| Formula | Space group | System | lab value | Theory | Remark | V/N [Å³/atom] |
|---|---|---|---|---|---|---|
| Hf-Pd-Mn compound HfPdMn | #107 | - | - | BEEF-vdW | not the ground state | 17 |
| PbZn4S3Te2 | #139 | - | - | r2SCAN | - | 22 |
| Hf2Fe2Ir4CoNi3Ga4 | #42 | - | - | PET-OMat-S (machine-learned potential) | - | 14 |
| hafnium titanium bismuth phosphide HfTi3Bi2P2 | #156 | - | - | r2SCAN | - | 19 |
| Mn-Pd compound MnPd11 | #71 | ferromagnetic (001) sheets with alternating magnetization | - | PBEsol | - | 14 |
| hafnium zirconium nitride HfZr2N2 | #71 | - | - | PBEsol | - | 14 |
| nickel platinum silicide NiPt3Si8 | #221 | - | - | SCAN+rVV10 | - | 15 |
| Cu3Sn | P63/mmc | +2.4% biaxial strain in the (11-20) plane | unstrained Cu3Sn (Cmcm): volume = 14.29 Å³/atom (293 K, diffraction) | r2SCAN | - | 14 |
| calcium tantalum platinum silicide Ca2TaPt4Si3 | #115 | - | - | HSE06 | - | 18 |
| barium zirconium lead oxide BaZrPbO5 | #15 | -0.5% equibiaxial strain in (100) | - | r2SCAN | - | 17 |
| PbSi5Ge6 | #156 | P = 1 GPa | - | MACE-MPA-0 (machine-learned potential) | - | 23 |
| Ti-Ni-Al compound Ti4NiAl5 | #123 | - | - | HSE06 | - | 15 |